With HSE06, we obtain for Al4 Gd1 O12 Y3 (Pm) a magnetic moment of 0.35 μB per atom.
Calculations on In1 K1 S2 (Pna2_1) ((100) in-plane biaxial strain of +2%) with PET-OMAD-S+D3(BJ) (machine-learned potential) yield a V/N of 26.4 Å³/atom. Experimentally, unstrained In1 K1 S2 (C2/c) has a volume of 27.91 Å³/atom (diffraction).
With r2SCAN, we obtain for NiAs-type baria ((10-10) in-plane biaxial strain of -2%) a V/N of 20.1 Å³/atom.
With HISS, we obtain for Al3 Ba1 Mg1 (I-4m2) a computed energy gap of 0.00 eV.